Calculated properties

Ti2CoCuAl4 (R-3m), -0.5% biaxial strain in the (11-20) plane | SevenNet-l3i5 (machine-learned potential) | average volume per atom 14.0 A^3/atom
Al8SiCN4S2 (Amm2), -3% uniaxial strain along [100] | DFT-PBEsol | average volume per atom 13.6 A^3/atom
rhombohedral TaTe<sub>2</sub> (R3m), at 6 GPa | r2SCAN+D3(BJ) | average volume per atom 24.2 A^3/atom; vs experiment: TaTe2 (C2/m) at ambient pressure: volume 26.32 Å³/atom (diffraction)
tetragonal ScHfCoZn (P4mm), no spin | DFT-PBEsol | average volume per atom 16.3 A^3/atom
rhombohedral Ga<sub>3</sub>B<sub>4</sub>N<sub>4</sub>P<sub>3</sub> (R3m), at 1.5 GPa | rev-vdW-DF2 | average volume per atom 11.2 A^3/atom
cubic Xe (Fm-3m), at 4.5 GPa | PET-OMat-S+D3(BJ) (machine-learned potential) | average volume per atom 39.7 A^3/atom
trigonal TaW<sub>4</sub>MoAs<sub>6</sub> (P3m1) | DFT-PBEsol | average volume per atom 17.1 A^3/atom
FeB-type ZrGe, at 4 GPa | optB86b-vdW | average volume per atom 18.3 A^3/atom
TiWRu3Al3 (Pmm2) | PET-MAD-S 1.6 (machine-learned potential) | average volume per atom 14.5 A^3/atom
monoclinic Ba<sub>4</sub>MgAgSn<sub>4</sub> (Cm) | MACE-MPA-0 (machine-learned potential) | average volume per atom 35.0 A^3/atom
orthorhombic Pt<sub>3</sub>Te<sub>2</sub> (Cmcm) | DFT-PBEsol | average volume per atom 19.8 A^3/atom
CsCl-type ThBi | PET-MAD-S 1.6 (machine-learned potential) | average volume per atom 30.6 A^3/atom
trigonal KCuMnCl<sub>6</sub> (P312) | r2SCAN+rVV10 | average volume per atom 25.2 A^3/atom
tetragonal WMo<sub>2</sub>Ni (P4/mmm) | r2SCAN-L | average volume per atom 14.6 A^3/atom
A15 Nb<sub>3</sub>Sn | DFT (r2SCAN) | average volume per atom 18.6 A^3/atom; vs experiment: volume 18.42 Å³/atom (diffraction)
monoclinic Mg<sub>4</sub>ZnCdS<sub>6</sub> (C2) | DFT (r2SCAN) | average volume per atom 17.8 A^3/atom
ZrMoWO8 (Cm), +1.5% uniaxial strain along [010] | DFT-PBEsol | average volume per atom 16.6 A^3/atom
monoclinic ZrSi<sub>6</sub>C<sub>3</sub>Ge<sub>4</sub> (Cm) | SevenNet-0 (machine-learned potential) (remark: doubtful: it relaxed to a cell whose proportions differ from the given one's by over 8%) | average volume per atom 15.0 A^3/atom
rhombohedral Sn<sub>5</sub>Te<sub>6</sub> (R-3m) | r2SCAN+rVV10 | average volume per atom 31.9 A^3/atom
monoclinic PbSn<sub>4</sub>HgSe<sub>6</sub> (P2/m) | DFT-PBEsol | average volume per atom 26.1 A^3/atom
tetragonal K<sub>2</sub>Na<sub>2</sub>PoSe (P4/nmm) | DFT (LDA) | average volume per atom 30.4 A^3/atom
orthorhombic ordered Cd<sub>0.75</sub>Hg<sub>0.25</sub>S (Amm2), -0.75% biaxial strain in the (010) plane | DFT-PBEsol | average volume per atom 26.1 A^3/atom
orthorhombic ordered Hf<sub>0.5</sub>Zr<sub>0.5</sub>OSe (Pmm2), at 4 GPa | MACE-MPA-0 (machine-learned potential) | average volume per atom 19.5 A^3/atom
SbAlCl6 (C2/m) | r2SCAN+D3(BJ) | average volume per atom 29.3 A^3/atom